First-principles data

Task: estimate the DFT (r2SCAN) result for cubic K2PtBr6 (space group Fm-3m).
Answer: lattice constant a 10.37 Å, density 4.489 g/cm³, mean distance to the nearest neighbour 2.746 Å and shortest distance between two atoms 2.484 Å
As measured, it has a = 10.38 Å (K2PtCl6 type (J1_1)) and a density of 4.66 g/cm³.

Task: estimate the DFT-PBE result for Pd substituting for Pt in PtBi2 (space group P31m) (1 in 9).
Answer: lattice constant a 6.683 Å, lattice constant c 6.284 Å, mean distance from the doped site to its 8 nearest neighbours 2.886 Å and change in volume per atom -0.258 %

Task: estimate the DFT-PBE result for Ge_Al in In3BiAlSb3 (space group R3m, #160) (1 in every 4 substituted).
Answer: lattice constant a 4.674 Å, lattice constant c 45.60 Å, mean distance from the doped site to its 4 nearest neighbours 2.824 Å and change in volume per atom 0.650 %

Q: What does DFT-PBEsol give for Ba2TaZrO6 (space group P4/mmm, #123)?
A: The lattice constant a is 4.125 Å and the lattice constant c is 8.280 Å.

Q: What does r2SCAN+rVV10 give for tin monoxide (SnO) (space group Pmn2_1, #31)?
A: The lattice constant a is 3.303 Å, the lattice constant b is 5.757 Å, the density is 5.884 g/cm³, the mean distance to the nearest neighbour is 2.117 Å and the mean spacing of the layers is 5.758 Å.
As measured, SnO (tetragonal, P4/nmm) has a density of 6.446 g/cm³ (273 K).

Q: What does DFT (r2SCAN) give for TiMo7 (space group Cmmm, #65)?
A: The lattice constant a is 6.306 Å, the lattice constant b is 8.891 Å and the lattice constant c is 4.464 Å.

Q: What does DFT-PBEsol give for Zn_Al in FeSi-type PtAl (1 in every 16 substituted)?
A: The lattice constant a is 4.864 Å, the mean distance from the doped site to its 7 nearest neighbours is 2.637 Å and the change in volume per atom is -0.004 %.

Q: What does DFT-PBE give for B substituting for C (next to 3 Hf and 3 Ti) in Hf2TiC3 (space group P-3m1) (1 in 12)?
A: The lattice constant a is 3.237 Å, the lattice constant c is 7.873 Å, the mean distance from the doped site to its 6 nearest neighbours is 2.309 Å and the change in volume per atom is 0.851 %.

Q: What does DFT (r2SCAN) give for In2Ga3Sb5 (space group Imm2)?
A: The lattice constant a is 4.457 Å, the lattice constant b is 22.33 Å, the lattice constant c is 6.289 Å, the density is 5.560 g/cm³, the mean distance to the nearest neighbour is 2.689 Å and the shortest distance between two atoms is 2.656 Å.

Q: What does DFT-PBEsol give for α-cristobalite germanium dioxide?
A: The lattice constant a is 4.978 Å and the lattice constant c is 7.184 Å.
In the lab, GeO2 (P41212) shows a = 4.99, c = 7.06 Å (α-cristobalite type).

Q: What does DFT (r2SCAN) give for ZrTa2C3 (space group P-3m1, #164)?
A: The lattice constant a is 3.213 Å and the lattice constant c is 15.74 Å.

Q: What does DFT (r2SCAN) give for Ta_Hf in C15 HfZn2 (space group Fd-3m, #227) (25% Ta doping)?
A: The lattice constant a is 7.219 Å, the mean distance from the doped site to its 16 nearest neighbours is 3.010 Å and the change in volume per atom is -2.350 %.

Q: What does rev-vdW-DF2 give for MoSSe (space group P-6m2, #187)?
A: The lattice constant a is 3.232 Å and the lattice constant c is 12.68 Å.

Task: estimate the DFT (r2SCAN) result for Ru_Nb in rhombohedral potassium niobate (1 in every 7 substituted).
Answer: lattice constant a 5.652 Å, lattice constant c 6.939 Å, mean distance from the doped site to its 3 nearest neighbours 1.898 Å and change in volume per atom -1.646 %

Task: estimate the DFT-PBEsol result for Fe_Pd in fcc palladium (1 in every 27 substituted).
Answer: lattice constant a 3.865 Å, mean distance from the doped site to its 12 nearest neighbours 2.697 Å and change in volume per atom -0.989 %

Task: estimate the DFT-PBEsol result for tantalum pentoxide (Ta2O5) (space group Pbam, #55).
Answer: lattice constant a 5.703 Å, lattice constant b 11.96 Å and lattice constant c 3.572 Å

Q: What does DFT-PBEsol give for FePtNi2 (space group Imma)?
A: The lattice constant a is 5.240 Å, the lattice constant b is 7.174 Å, the lattice constant c is 5.119 Å, the density is 12.71 g/cm³, the mean distance to the nearest neighbour is 2.559 Å and the shortest distance between two atoms is 2.559 Å.

Q: What does DFT-PBEsol give for Ca_Sr in tetragonal perovskite strontium hafnate (1 in every 6 substituted)?
A: The lattice constant a is 5.686 Å, the lattice constant c is 8.238 Å, the mean distance from the doped site to its 8 nearest neighbours is 2.666 Å and the change in volume per atom is -0.903 %.

Q: What does DFT-PBE give for B27 titanium monosilicide?
A: The lattice constant a is 6.532 Å, the lattice constant b is 3.650 Å, the lattice constant c is 5.008 Å, the density is 4.226 g/cm³, the mean distance to the nearest neighbour is 2.488 Å and the shortest distance between two atoms is 2.407 Å.
Experiment gives it a = 6.55, b = 3.64, c = 4.99 Å (published cell of synthetic TiSi, on the paper's own axes) and a density of 4.34 g/cm³ (FeB type).

Task: estimate the DFT-PBE result for ZrTiNbN3 (space group Imm2, #44).
Answer: lattice constant a 3.120 Å, lattice constant b 4.431 Å, lattice constant c 9.432 Å, density 6.979 g/cm³, mean distance to the nearest neighbour 2.178 Å and shortest distance between two atoms 2.128 Å

Q: What does DFT-PBE give for Mg4ZnO5 (space group Immm, #71)?
A: The lattice constant a is 3.019 Å, the lattice constant b is 4.264 Å, the lattice constant c is 15.08 Å, the density is 4.150 g/cm³, the mean distance to the nearest neighbour is 2.122 Å and the shortest distance between two atoms is 2.110 Å.

Q: What does PBE+D3(BJ) give for Y2GeI2 (space group R-3m)?
A: The lattice constant a is 4.187 Å, the lattice constant c is 31.32 Å, the density is 5.285 g/cm³, the mean distance to the nearest neighbour is 2.977 Å and the mean spacing of the layers is 10.44 Å.
In experiments on it, a = 4.213, c = 31.48 Å (3-layer polytype).

Q: What does PBE+D3(BJ) give for Sn_Bi (next to 6 Se) in Bi2Sb2Se3Te3 (space group Cm, #8) (1 in every 6 substituted)?
A: The lattice constant a is 7.241 Å, the lattice constant b is 4.199 Å, the lattice constant c is 19.57 Å, the mean distance from the doped site to its 6 nearest neighbours is 2.933 Å and the change in volume per atom is -0.972 %.

Task: estimate the DFT-PBE result for HfSnS4 (space group I4_1/a, #88).
Answer: lattice constant a 6.196 Å, lattice constant c 13.25 Å, density 5.557 g/cm³, mean distance to the nearest neighbour 2.495 Å and shortest distance between two atoms 2.476 Å